Relaxed structures from a DFT study of Co on Ba's site in BaTiO3 (R3m)

They can include metastable forms and reference structures, such as a clean host or a free molecule. Learned potentials proposed many of the starting structures, and made any amorphous part.

A periodic cell (Ba11CoO36Ti12, charge -1, atomic moments summing to 2 μB), relaxed in r2SCAN with forces of up to 0.22 eV/Å left:
60
Lattice="-5.6797 6.5584 -4.6628 2.8399 8.198 4.6628 5.6797 6.5584 -4.6628" pbc="T T T"
Ba 0.023 9.845 -6.966
O 2.816 9.863 -6.959
O -2.861 9.828 -6.922
O -1.443 12.308 -6.904
O 1.398 12.315 -6.885
O -0.016 14.773 -6.898
O 1.447 17.258 -6.899
Ti 0.022 13.115 -5.957
Ti -2.783 8.218 -5.818
Ba 0.012 6.549 -4.639
O -2.993 6.563 -4.617
O 2.798 6.559 -4.601
O -1.443 8.995 -4.591
O 1.373 9.031 -4.578
O 4.242 9.05 -4.6
O -0.019 11.442 -4.584
Ba -2.827 11.473 -4.627
Ba 2.854 11.467 -4.635
O 1.45 13.973 -4.584
O 4.233 13.966 -4.58
Ba 0.019 16.385 -4.627
O 2.852 16.423 -4.577
Ti 5.684 9.752 -3.577
Ti 0.072 9.834 -3.511
Ti 2.889 14.736 -3.525
Ba 0.082 13.067 -2.38
Ba 0.017 3.26 -2.294
O -1.435 5.761 -2.284
Ba -2.852 8.187 -2.327
Ba 2.858 8.192 -2.334
O 1.407 10.651 -2.267
O 2.837 13.11 -2.263
Ba 5.707 13.104 -2.299
O 4.257 15.586 -2.259
O 1.379 5.759 -2.241
O -0.015 8.183 -2.242
O -1.466 10.694 -2.231
O 4.222 10.669 -2.234
O -1.487 15.531 -2.171
O 1.37 15.594 -2.237
O -2.832 13.202 -2.143
Ti 0.04 6.538 -1.195
Ti -2.838 11.421 -1.18
Ti 2.932 11.475 -1.16
Ti 5.761 16.295 -1.155
Co -2.05 14.307 -0.593
Ba 0.017 9.838 0.017
O 1.396 2.516 0.081
O -0.025 4.911 0.072
O 1.431 7.375 0.095
O 4.215 7.406 0.104
O 2.841 9.833 0.096
O 1.362 12.333 0.073
O 4.228 12.291 0.052
O 7.046 12.293 0.092
O -1.48 12.427 0.058
Ti 2.863 8.189 1.135
Ti 5.791 13.131 1.138
Ti 0.041 13.058 1.203
O 1.366 9.05 2.384

A periodic cell (Ba25CoO78Ti26, charge +1, atomic moments summing to 3.8 μB), relaxed in r2SCAN:
130
Lattice="-2.8399 11.4772 -4.6628 -8.5196 -1.6396 -9.3255 -5.6797 6.5584 9.3255" pbc="T T T"
O -9.921 4.136 -11.582
O -9.969 9.037 -11.513
Ti -11.374 9.818 -10.658
O -8.54 3.318 -9.288
Ba -8.53 8.195 -9.304
O -9.972 5.767 -9.249
O -11.381 8.171 -9.235
O -12.815 10.67 -9.245
O -9.91 10.695 -9.233
O -7.122 10.665 -9.237
O -14.195 13.075 -9.249
Ti -11.351 6.568 -8.257
Ti -8.515 11.472 -8.261
Ti -8.536 1.487 -8.24
Ba -8.526 4.907 -7
Ba -11.349 9.834 -7.015
Ba -5.661 9.832 -6.976
O -8.534 0.024 -6.919
O -9.979 2.478 -6.915
O -7.077 2.492 -6.898
O -11.37 4.888 -6.895
O -5.68 4.907 -6.909
O -9.921 7.39 -6.898
O -7.124 7.39 -6.902
O -8.518 9.812 -6.905
O -12.746 12.293 -6.903
O -9.955 12.307 -6.895
Ti -11.344 3.268 -5.934
Ti -5.691 3.272 -5.929
Ti -8.494 8.208 -5.91
Ti -11.321 13.103 -5.915
Ba -8.503 1.635 -4.673
Ba -11.34 6.551 -4.663
Ba -5.679 6.554 -4.659
Ba -14.194 11.466 -4.651
Ba -8.511 11.47 -4.662
O -5.671 1.625 -4.572
O -9.901 4.11 -4.581
O -7.112 4.118 -4.571
O -4.216 4.144 -4.575
O -8.518 6.531 -4.562
O -12.779 9.027 -4.584
O -9.982 9.031 -4.565
O -7.089 9.042 -4.575
O -4.332 8.998 -4.573
O -11.37 11.45 -4.568
O -5.71 11.477 -4.607
O -9.942 13.939 -4.565
O -12.852 13.985 -4.585
O -15.707 14.145 -4.618
Ti -8.483 4.922 -3.587
Ti -11.353 9.845 -3.591
Ti -5.611 9.863 -3.615
Ti -2.828 4.801 -3.505
Ti -14.116 14.684 -3.416
Ba -11.228 3.204 -2.412
Ba -5.682 13.103 -2.353
Ba -5.662 3.267 -2.327
O -2.836 3.32 -2.279
Ba -14.188 8.145 -2.305
O -11.393 8.138 -2.252
Ba -8.49 8.216 -2.34
Ba -2.845 8.21 -2.341
Ba -11.349 13.097 -2.319
O -14.236 13.163 -2.328
O -12.811 15.602 -2.303
O -4.228 0.854 -2.232
O -8.503 3.242 -2.238
O -10 5.735 -2.224
O -7.091 5.749 -2.241
O -4.288 5.767 -2.247
O -5.691 8.168 -2.227
O -12.817 10.682 -2.247
O -9.939 10.657 -2.236
O -7.145 10.687 -2.227
O -4.274 10.659 -2.239
O -8.539 13.092 -2.226
O -12.864 5.659 -2.096
Ti -5.667 6.566 -1.26
Ti -8.518 11.481 -1.256
Ti -2.783 1.537 -1.216
Ti -11.259 6.62 -1.179
Ti -14.213 11.338 -1.172
Co -13.288 4.395 -0.699
O -11.599 4.92 0.047
Ba -8.503 4.911 0.003
Ba -2.854 4.912 0.008
Ba -11.361 9.843 0.012
Ba -5.68 9.837 -0.006
Ba -8.511 14.741 0.01
O -4.307 2.489 0.104
O -1.428 2.516 0.058
O -5.701 4.888 0.1
O -9.966 7.335 0.076
O -7.15 7.386 0.106
O -4.251 7.39 0.094
O -12.807 7.469 0.09
O -8.541 9.784 0.103
O -12.768 12.327 0.073
O -9.976 12.313 0.1
O -7.091 12.301 0.105
O -11.385 14.734 0.073
Ti -5.671 3.274 1.08
Ti -8.465 8.227 1.129
Ti -11.376 13.112 1.067
Ti -5.664 13.101 1.061
Ba -11.383 6.55 2.325
Ba -5.663 6.557 2.329
Ba -8.525 11.466 2.343
O -7.156 4.112 2.436
O -4.259 4.113 2.433
O -8.53 6.516 2.438
O -9.97 9.024 2.416
O -7.103 9.008 2.414
O -4.301 9.033 2.433
O -5.691 11.443 2.424
O -9.905 14 2.397
O -7.125 14.001 2.427
O -8.503 16.536 2.588
Ti -8.483 4.932 3.445
Ti -5.65 9.862 3.424
Ti -8.529 14.629 3.495
Ba -8.532 8.194 4.666
O -8.495 13.182 4.713
O -7.085 5.718 4.76
O -4.293 5.745 4.801
O -5.664 8.159 4.779
O -7.12 10.678 4.75
Ti -5.679 6.561 5.739
O -7.169 7.422 7.027

A periodic cell (Ba25CoO78Ti26, charge -1, atomic moments summing to 1.9 μB), relaxed in r2SCAN:
130
Lattice="-2.8399 11.4772 -4.6628 -8.5196 -1.6396 -9.3255 -5.6797 6.5584 9.3255" pbc="T T T"
O -9.922 4.109 -11.558
O -9.939 9.017 -11.551
Ti -11.362 9.837 -10.667
Ba -8.522 8.197 -9.324
O -8.521 3.239 -9.227
O -9.963 5.747 -9.227
O -11.357 8.167 -9.237
O -12.813 10.677 -9.237
O -9.909 10.68 -9.236
O -7.121 10.677 -9.229
O -14.205 13.095 -9.229
Ti -8.522 1.56 -8.272
Ti -11.357 6.566 -8.246
Ti -8.525 11.476 -8.244
Ba -8.522 4.903 -6.997
Ba -11.358 9.842 -7.009
Ba -5.682 9.84 -6.989
O -8.52 0.005 -6.889
O -9.973 2.467 -6.896
O -7.065 2.47 -6.894
O -11.36 4.894 -6.897
O -5.679 4.897 -6.894
O -12.801 7.397 -6.9
O -9.913 7.395 -6.892
O -7.122 7.394 -6.896
O -8.519 9.815 -6.898
O -12.759 12.315 -6.897
O -9.967 12.315 -6.893
Ti -11.359 3.272 -5.913
Ti -5.685 3.272 -5.911
Ti -8.509 8.203 -5.902
Ti -11.372 13.122 -5.899
Ba -8.522 1.636 -4.66
Ba -11.351 6.56 -4.656
Ba -5.682 6.564 -4.659
Ba -14.199 11.485 -4.656
Ba -8.52 11.476 -4.66
O -5.677 1.621 -4.564
O -9.913 4.114 -4.564
O -7.124 4.115 -4.561
O -4.234 4.116 -4.559
O -8.517 6.538 -4.562
O -12.755 9.034 -4.568
O -9.961 9.034 -4.565
O -7.066 9.04 -4.567
O -4.283 9.017 -4.586
O -11.362 11.453 -4.565
O -5.693 11.459 -4.585
O -15.596 13.938 -4.586
O -12.814 13.957 -4.567
O -9.92 13.953 -4.562
Ti -8.524 4.922 -3.572
Ti -2.839 4.913 -3.567
Ti -11.361 9.834 -3.573
Ti -5.614 9.877 -3.61
Ti -14.268 14.796 -3.608
Ba -11.361 3.28 -2.326
Ba -5.678 3.273 -2.321
Ba -14.199 8.203 -2.32
Ba -8.51 8.207 -2.33
Ba -2.838 8.221 -2.345
Ba -11.382 13.126 -2.331
Ba -5.659 13.106 -2.344
O -4.228 0.838 -2.231
O -8.523 3.258 -2.233
O -2.838 3.251 -2.235
O -4.28 5.749 -2.231
O -12.766 5.751 -2.217
O -9.968 5.758 -2.235
O -7.077 5.754 -2.232
O -11.36 8.17 -2.238
O -5.671 8.166 -2.233
O -12.803 10.667 -2.236
O -9.921 10.675 -2.234
O -7.128 10.686 -2.233
O -4.264 10.657 -2.225
O -14.211 13.08 -2.229
O -8.525 13.101 -2.231
O -12.758 15.605 -2.233
Ti -5.675 6.567 -1.251
Ti -8.516 11.478 -1.251
Ti -2.833 1.634 -1.208
Ti -11.368 6.557 -1.208
Ti -14.204 11.472 -1.242
Ba -8.527 4.917 0.005
Ba -2.832 4.918 0.008
Ba -11.369 9.839 0.003
Ba -5.676 9.842 -0.002
Ba -8.522 14.755 0.013
O -4.282 2.472 0.103
O -1.411 2.481 0.077
O -11.347 4.902 0.075
O -5.681 4.891 0.101
O -12.789 7.399 0.075
O -9.92 7.395 0.101
O -7.124 7.396 0.1
O -4.236 7.39 0.099
O -8.521 9.816 0.1
O -12.755 12.312 0.102
O -9.966 12.313 0.101
O -7.084 12.315 0.097
O -11.363 14.734 0.097
Ti -5.684 3.279 1.093
Ti -8.52 8.2 1.089
Ti -11.356 13.119 1.09
Ti -5.68 13.115 1.08
Ba -11.382 6.546 2.317
Ba -5.678 6.558 2.331
Ba -8.519 11.487 2.342
O -7.124 4.114 2.427
O -4.243 4.109 2.428
O -8.522 6.543 2.427
O -9.957 9.031 2.433
O -7.077 9.036 2.427
O -5.681 11.456 2.428
O -9.914 13.959 2.428
O -7.13 13.959 2.43
O -8.522 16.387 2.45
Ti -8.529 4.922 3.414
Ti -5.679 9.835 3.418
Ti -8.521 14.766 3.458
Ba -8.524 8.199 4.677
O -5.68 8.191 4.748
O -4.276 5.75 4.753
O -7.085 5.752 4.753
O -7.122 10.674 4.762
O -8.522 13.095 4.766
Ti -5.679 6.559 5.73
O -7.111 7.389 7.111
Co -5.678 6.564 8.286

A periodic cell (Ba25CoO78Ti26, atomic moments summing to 2.9 μB), relaxed in r2SCAN with forces of up to 0.13 eV/Å left:
130
Lattice="-2.8399 11.4772 -4.6628 -8.5196 -1.6396 -9.3255 -5.6797 6.5584 9.3255" pbc="T T T"
O -9.9 4.116 -11.55
O -9.949 9.022 -11.513
Ti -11.355 9.838 -10.643
Ba -8.514 8.193 -9.29
O -8.516 3.262 -9.236
O -9.95 5.747 -9.218
O -11.354 8.158 -9.211
O -12.795 10.664 -9.222
O -9.891 10.68 -9.216
O -7.1 10.658 -9.217
O -14.184 13.074 -9.218
Ti -8.519 1.544 -8.261
Ti -11.344 6.558 -8.232
Ti -8.486 11.471 -8.232
Ba -8.508 4.897 -6.981
Ba -11.334 9.826 -6.994
Ba -5.636 9.838 -6.953
O -8.515 0.005 -6.886
O -9.964 2.466 -6.886
O -7.054 2.476 -6.88
O -11.35 4.885 -6.875
O -5.662 4.895 -6.885
O -12.791 7.388 -6.875
O -9.895 7.385 -6.874
O -7.101 7.382 -6.88
O -8.498 9.804 -6.885
O -12.729 12.297 -6.879
O -9.938 12.302 -6.879
Ti -11.338 3.262 -5.909
Ti -5.671 3.263 -5.906
Ti -8.478 8.2 -5.888
Ti -11.308 13.095 -5.898
Ba -8.493 1.628 -4.658
O -5.654 1.616 -4.552
O -9.886 4.107 -4.553
O -4.206 4.12 -4.556
Ba -11.33 6.551 -4.642
Ba -5.665 6.554 -4.639
O -12.747 9.03 -4.552
O -7.058 9.032 -4.553
Ba -14.178 11.462 -4.641
Ba -8.484 11.465 -4.649
O -5.694 11.469 -4.579
O -15.647 14.055 -4.566
O -7.095 4.106 -4.546
O -8.5 6.527 -4.542
O -9.952 9.03 -4.547
O -4.288 9.003 -4.548
O -11.345 11.451 -4.55
O -9.92 13.937 -4.546
O -12.825 13.962 -4.545
Ti -8.476 4.913 -3.57
Ti -11.342 9.833 -3.573
Ti -5.593 9.875 -3.596
Ti -2.82 4.861 -3.534
Ti -14.157 14.714 -3.475
Ba -11.258 3.222 -2.366
Ba -5.636 3.261 -2.306
Ba -14.181 8.155 -2.296
Ba -8.483 8.203 -2.325
Ba -2.833 8.206 -2.315
O -14.208 13.11 -2.255
Ba -11.341 13.101 -2.304
Ba -5.653 13.102 -2.338
O -12.774 15.589 -2.25
O -4.212 0.83 -2.225
O -8.492 3.24 -2.216
O -2.818 3.274 -2.24
O -9.973 5.736 -2.205
O -7.069 5.742 -2.217
O -4.269 5.748 -2.222
O -11.369 8.138 -2.225
O -5.668 8.16 -2.209
O -12.799 10.672 -2.222
O -9.915 10.657 -2.216
O -7.124 10.683 -2.21
O -4.258 10.655 -2.216
O -8.518 13.091 -2.211
O -12.808 5.672 -2.108
Ti -2.756 1.575 -1.217
Ti -11.312 6.57 -1.189
Ti -5.656 6.556 -1.237
Ti -14.198 11.416 -1.205
Ti -8.503 11.474 -1.239
Co -13.367 4.441 -0.579
Ba -8.497 4.906 0.019
Ba -2.832 4.906 0.017
Ba -11.356 9.835 0.022
Ba -5.666 9.83 0.015
Ba -8.499 14.743 0.028
O -4.289 2.477 0.124
O -1.415 2.497 0.082
O -11.477 4.89 0.097
O -5.682 4.887 0.117
O -12.784 7.421 0.108
O -9.928 7.355 0.107
O -7.126 7.384 0.12
O -4.23 7.381 0.119
O -8.518 9.789 0.117
O -12.75 12.313 0.102
O -9.957 12.309 0.122
O -7.073 12.301 0.122
O -11.361 14.727 0.105
Ti -5.656 3.267 1.097
Ti -8.498 8.196 1.111
Ti -11.358 13.108 1.095
Ti -5.651 13.09 1.082
Ba -11.37 6.543 2.344
Ba -5.658 6.55 2.355
O -9.945 9.018 2.438
O -7.067 9.016 2.448
O -5.668 11.444 2.444
Ba -8.507 11.464 2.352
O -9.886 13.98 2.435
O -7.132 4.107 2.455
O -4.239 4.108 2.452
O -8.511 6.52 2.452
O -7.112 13.97 2.459
O -8.475 16.461 2.563
Ti -8.497 4.919 3.448
Ti -5.658 9.831 3.433
Ti -8.508 14.698 3.483
Ba -8.503 8.186 4.691
O -7.055 5.724 4.787
O -4.266 5.742 4.807
O -5.644 8.16 4.794
O -7.103 10.669 4.773
O -8.488 13.12 4.766
Ti -5.658 6.548 5.781
O -7.124 7.397 7.07

A periodic cell (Ba11CoO36Ti12, charge +3, net moment 2 μB), relaxed in HSE06 with forces of up to 0.11 eV/Å left:
60
Lattice="-5.6797 6.5584 -4.6628 2.8399 8.198 4.6628 5.6797 6.5584 -4.6628" pbc="T T T"
Ba 0.052 9.837 -6.934
O -2.838 9.891 -6.912
O -1.433 12.292 -6.927
O 0.024 14.752 -6.867
O 1.4 12.287 -6.77
Ti 0.022 13.138 -6.012
Ti -2.722 8.41 -5.913
Ti 2.756 8.132 -5.687
Ba 0.056 16.391 -4.681
O 2.796 6.539 -4.568
Ba 0.017 6.555 -4.647
O -1.616 8.935 -4.565
O 1.42 8.957 -4.643
O -0.053 11.367 -4.556
Ba 2.838 11.472 -4.613
O 4.216 13.944 -4.561
O 2.871 16.447 -4.599
O 4.148 9.091 -4.484
O 1.46 13.984 -4.541
Ti 5.575 9.706 -3.666
Ti 3.066 5.008 -3.552
Ti 2.857 14.594 -3.544
Ti 0.041 9.977 -3.4
Ba 0.023 3.34 -2.368
O -1.372 15.6 -2.352
O -2.779 3.277 -2.285
O -1.46 5.814 -2.303
Ba -2.887 8.175 -2.329
Ba 2.82 8.201 -2.309
O 1.371 10.625 -2.33
Ba 0.037 13.109 -2.312
O 2.858 13.14 -2.279
Ba 5.776 13.096 -2.302
O 1.346 5.799 -2.203
O -0.026 8.164 -2.223
O -4.098 10.747 -2.23
O -1.406 10.704 -2.236
O 4.236 10.677 -2.214
O 1.358 15.61 -2.176
O 4.468 15.591 -2.24
O -2.676 13.481 -2.02
Ti -0.027 6.577 -1.312
Ti -2.813 11.337 -1.087
Ti 3.03 11.498 -1.141
O 1.151 2.078 -0.15
O -0.983 14.423 -0.062
Ba 2.837 4.955 0.032
Ba 0.016 9.807 0.02
O 4.218 12.283 0.009
O 0.03 4.741 0.098
O 4.197 7.376 0.059
O 2.793 9.859 0.06
O 7.057 12.303 0.094
O 1.314 12.446 0.093
O 1.428 7.401 0.175
O -1.396 12.24 0.166
Ti 2.861 8.189 0.981
Ti 0.004 12.927 1.266
O 1.805 9.056 2.782
Co 3.327 8.47 3.633

A periodic cell (Ba11CoO36Ti12, charge +2, net moment 3 μB), relaxed in HSE06 with forces of up to 0.12 eV/Å left:
60
Lattice="-5.6797 6.5584 -4.6628 2.8399 8.198 4.6628 5.6797 6.5584 -4.6628" pbc="T T T"
Ba 0.028 9.862 -6.953
O 2.784 9.887 -6.995
O -2.889 9.774 -6.893
O -1.457 12.293 -6.901
O -0.02 14.766 -6.887
O 1.47 17.292 -6.87
O 1.381 12.328 -6.823
Ti -0.01 13.131 -6.055
Ti -2.704 8.311 -5.811
O -3.18 6.546 -4.624
O 2.794 6.533 -4.618
O -1.474 8.953 -4.569
O 4.235 9.073 -4.622
O -0.029 11.379 -4.552
Ba -2.825 11.47 -4.639
Ba 2.868 11.471 -4.647
Ba 0.021 16.371 -4.635
O 2.879 16.464 -4.554
O 1.361 9.028 -4.544
O 1.508 14.018 -4.55
O 4.233 13.99 -4.549
Ti 5.66 9.755 -3.674
Ti 2.91 14.706 -3.561
Ti 0.13 9.856 -3.523
Ti -2.721 4.833 -3.373
Ba 0.205 13.009 -2.49
Ba 2.872 8.194 -2.372
Ba 0.037 3.25 -2.295
O -1.465 5.764 -2.31
Ba -2.872 8.182 -2.329
O 1.42 10.629 -2.261
O 2.87 13.095 -2.255
Ba 5.713 13.088 -2.327
O 1.348 5.768 -2.225
O -0.019 8.142 -2.201
O -1.479 10.74 -2.182
O 4.21 10.679 -2.206
O 1.319 15.587 -2.186
O 4.276 15.615 -2.216
O -2.803 13.294 -1.995
O -1.566 15.445 -2.008
Ti 0.067 6.551 -1.242
Ti -2.86 11.32 -1.164
Ti 2.985 11.5 -1.201
Ti 5.751 16.245 -1.215
Co -1.784 14.152 -0.803
Ba 0.026 9.83 -0.006
Ba 2.869 14.75 0.001
O 1.39 2.568 0.102
O -0.047 4.905 0.083
O 1.448 7.361 0.113
O 2.857 9.814 0.13
O 4.218 12.298 0.068
O 6.986 12.267 0.125
O 1.289 12.372 0.081
O -1.567 12.602 0.051
O 4.206 7.408 0.163
Ti 2.823 8.209 1.03
Ti 5.796 13.158 1.06
O 1.314 9.076 2.353

A periodic cell (Ba11CoO36Ti12, net moment 3 μB), relaxed in HSE06 with forces of up to 0.16 eV/Å left:
60
Lattice="-5.6797 6.5584 -4.6628 2.8399 8.198 4.6628 5.6797 6.5584 -4.6628" pbc="T T T"
Ba 0.027 9.86 -6.992
O -2.866 9.778 -6.887
O 2.812 9.876 -6.95
O -0.031 14.77 -6.878
O 1.481 17.276 -6.862
O 1.356 12.34 -6.845
Ti -0.031 13.132 -6.031
Ba 0.011 6.553 -4.657
Ba -2.842 11.456 -4.658
Ba 2.851 11.48 -4.663
O -2.957 6.544 -4.582
O 2.783 6.553 -4.592
O -1.447 8.992 -4.569
O 4.229 9.074 -4.59
Ba 0.023 16.397 -4.645
O 2.865 16.42 -4.551
O 1.351 9.05 -4.541
O -0.028 11.414 -4.548
O 1.476 13.998 -4.548
O 4.223 13.979 -4.545
Ti 5.652 9.756 -3.647
Ti 0.06 9.855 -3.565
Ti 2.875 14.744 -3.597
Ba -2.86 8.172 -2.364
Ba 0.105 13.066 -2.397
O -1.434 5.761 -2.258
Ba 2.836 8.201 -2.346
Ba 5.726 13.102 -2.334
O 4.217 5.747 -2.229
O 1.354 5.765 -2.215
O -0.015 8.148 -2.202
O -1.465 10.696 -2.206
O 1.42 10.657 -2.239
O 4.207 10.682 -2.205
O 2.846 13.092 -2.229
O 1.37 15.602 -2.21
O 4.289 15.615 -2.216
O -2.813 13.181 -2.123
O -1.459 15.523 -2.144
Ti 0.025 6.538 -1.255
Ti -2.818 11.415 -1.219
Ti 2.925 11.487 -1.233
Ti 5.736 16.293 -1.229
Ti 0.085 16.418 -1.196
Co -1.983 14.283 -0.609
Ba 0.036 9.819 0.001
O 1.365 2.523 0.109
O -0.031 4.888 0.108
O 1.457 7.368 0.122
O 4.221 7.401 0.122
O 2.857 9.804 0.124
O 1.352 12.336 0.109
O 4.25 12.303 0.08
O 7.014 12.311 0.122
O -1.451 12.423 0.094
Ti 5.757 13.154 1.048
Ti 2.878 8.179 1.081
Ti 0.059 13.037 1.172
Ba 2.877 11.437 2.346
O 1.341 9.068 2.405

A periodic cell (Ba11CoO36Ti12, charge -1, net moment 2 μB), relaxed in HSE06 with forces of up to 0.23 eV/Å left:
60
Lattice="-5.6797 6.5584 -4.6628 2.8399 8.198 4.6628 5.6797 6.5584 -4.6628" pbc="T T T"
Ba 0.002 9.855 -7.006
O -2.823 9.786 -6.855
O 2.826 9.787 -6.855
O -1.406 12.301 -6.861
O 1.408 12.306 -6.858
O 0.002 14.753 -6.866
O 1.478 17.226 -6.855
Ti -0.006 13.121 -6.022
Ba 2.848 11.477 -4.664
O -2.823 6.525 -4.554
O -4.275 9.053 -4.558
O 4.283 9.051 -4.551
O -1.444 13.955 -4.56
O 1.384 18.855 -4.56
O 2.824 6.521 -4.548
O -1.387 9.026 -4.529
O 1.391 9.029 -4.526
O 0.001 11.424 -4.538
O 1.465 13.969 -4.538
O 4.226 13.965 -4.523
O 2.847 16.373 -4.532
Ti -0.005 9.844 -3.584
Ti 5.683 9.756 -3.63
Ti 2.835 14.747 -3.588
Ba -0.003 3.297 -2.342
Ba -2.851 8.181 -2.343
Ba 2.852 8.187 -2.345
Ba 0.002 13.111 -2.345
Ba 5.678 13.098 -2.335
O -1.382 5.767 -2.192
O 1.386 5.764 -2.199
O 0.001 8.166 -2.197
O -1.449 10.669 -2.204
O 1.45 10.683 -2.205
O 4.21 10.685 -2.195
O -2.832 13.073 -2.2
O 2.836 13.089 -2.206
O -1.382 15.595 -2.203
O 1.389 15.599 -2.203
O 4.293 15.6 -2.191
Ti 0.006 6.546 -1.261
Ti -2.846 11.459 -1.231
Ti 2.843 11.472 -1.246
Ti 0.007 16.401 -1.239
Ti 5.671 16.403 -1.24
Ba 2.836 4.916 0.006
Ba 0.006 9.838 0.013
Ba 5.675 9.843 0.008
Ba 2.84 14.741 0.009
O 0.005 4.873 0.135
O 1.445 7.39 0.123
O 2.836 9.821 0.115
O -1.378 12.296 0.107
O 1.376 12.326 0.135
O 4.305 12.322 0.133
Ti 2.845 8.191 1.046
Ti -0.066 13.152 1.033
Ti 5.745 13.153 1.035
O 1.386 9.038 2.465
Co 2.841 8.197 3.62

A periodic cell (Ba11CoO36Ti12, charge +3, net moment 4 μB), relaxed in HSE06 with forces of up to 0.13 eV/Å left:
60
Lattice="-5.6797 6.5584 -4.6628 2.8399 8.198 4.6628 5.6797 6.5584 -4.6628" pbc="T T T"
Ba 0.043 9.857 -6.979
O 2.793 9.906 -7.012
O -2.898 9.789 -6.892
O -1.453 12.288 -6.891
O -0.026 14.773 -6.902
O 1.376 12.335 -6.83
O 1.5 17.289 -6.825
Ti -0.029 13.09 -6.056
Ti -2.669 8.302 -5.85
Ba 2.833 11.479 -4.665
O 2.782 6.516 -4.62
O -3.207 6.631 -4.623
O -1.485 8.976 -4.576
O 1.338 9.042 -4.551
O 4.174 9.051 -4.567
O -0.016 11.411 -4.576
Ba -2.811 11.488 -4.615
Ba 0.028 16.366 -4.628
O 2.926 16.446 -4.556
O 4.267 13.926 -4.55
O 1.54 14.023 -4.546
Ti 2.937 14.691 -3.572
Ti 5.482 9.708 -3.534
Ti 0.114 9.882 -3.543
Ti -2.72 4.843 -3.37
Ba 0.214 13.018 -2.49
Ba 2.82 8.161 -2.35
Ba 0.014 3.245 -2.303
O -1.464 5.779 -2.301
Ba -2.878 8.2 -2.318
O 1.442 10.641 -2.264
O 2.893 13.081 -2.251
Ba 5.747 13.074 -2.313
O 1.339 5.772 -2.213
O -0.017 8.157 -2.211
O -1.452 10.747 -2.194
O 4.233 10.661 -2.237
O 1.345 15.593 -2.197
O 4.283 15.598 -2.22
O -2.788 13.307 -2.002
O -1.552 15.466 -2.036
Ti 0.057 6.612 -1.27
Ti -2.835 11.319 -1.154
Ti 2.958 11.502 -1.211
Ti 5.729 16.204 -1.202
Co -1.787 14.181 -0.818
Ba 0.039 9.842 0.003
O -1.54 12.639 0.041
Ba 2.874 14.746 0
O 1.313 2.618 0.088
O 0.042 4.754 0.108
O 1.442 7.358 0.108
O 2.853 9.816 0.114
O 4.227 12.283 0.059
O 6.994 12.264 0.14
O 1.301 12.392 0.068
O 4.205 7.41 0.155
Ti 2.828 8.218 1.025
Ti 5.772 13.116 1.056
O 1.317 9.079 2.369

A periodic cell (Ba11CoO36Ti12, charge +3, net moment 4 μB), relaxed in HSE06 with forces of up to 0.13 eV/Å left:
60
Lattice="-5.6797 6.5584 -4.6628 2.8399 8.198 4.6628 5.6797 6.5584 -4.6628" pbc="T T T"
Ba 0.022 9.82 -6.93
O 2.918 9.807 -6.905
O -2.843 9.882 -6.913
O -1.426 12.297 -6.933
O 0.026 14.75 -6.868
O 1.404 12.277 -6.85
Ti 0.011 13.124 -6.048
Ti 2.696 8.153 -5.647
Ba 0.068 16.401 -4.683
Ba -0.01 6.548 -4.63
O -1.653 8.902 -4.608
O 1.378 8.951 -4.631
O -0.052 11.365 -4.573
Ba 2.802 11.498 -4.636
O 2.871 16.405 -4.597
O 2.765 6.531 -4.547
O 4.241 13.926 -4.544
O 1.489 13.961 -4.546
O 1.378 18.861 -4.545
O 4.107 9.102 -4.449
Ti 2.861 14.626 -3.568
Ti 3.046 4.988 -3.532
Ti 5.428 9.798 -3.511
Ti 0.021 9.991 -3.387
Ba 0.025 3.351 -2.359
Ba -2.886 8.176 -2.354
O -1.431 5.811 -2.264
Ba 2.773 8.175 -2.292
O 1.365 10.626 -2.345
Ba 0.046 13.117 -2.32
O 2.859 13.106 -2.257
Ba 5.805 13.129 -2.284
O 1.347 5.787 -2.188
O -0.03 8.164 -2.218
O -1.401 10.708 -2.236
O 4.255 10.671 -2.232
O -4.083 10.773 -2.2
O 1.432 15.587 -2.224
O 4.459 15.586 -2.225
O -2.623 13.454 -1.966
Ti -0.047 6.57 -1.3
Ti 0.125 16.5 -1.317
Ti -2.788 11.358 -1.062
Ti 2.989 11.553 -1.123
O 1.067 1.979 -0.172
O -0.776 14.838 -0.185
Ba 2.824 4.918 0.026
O 4.232 7.34 0.013
Ba 0.026 9.776 0.04
O 2.776 9.848 0.014
O 4.206 12.274 0.013
O 0.048 4.71 0.121
O 1.33 12.424 0.093
O 1.477 7.395 0.223
O -1.362 12.175 0.202
Ti 2.966 8.208 0.945
Ti -0.066 12.855 1.257
O 4.337 9.12 2.115
O 1.81 9.032 2.866
Co 3.279 8.519 3.638
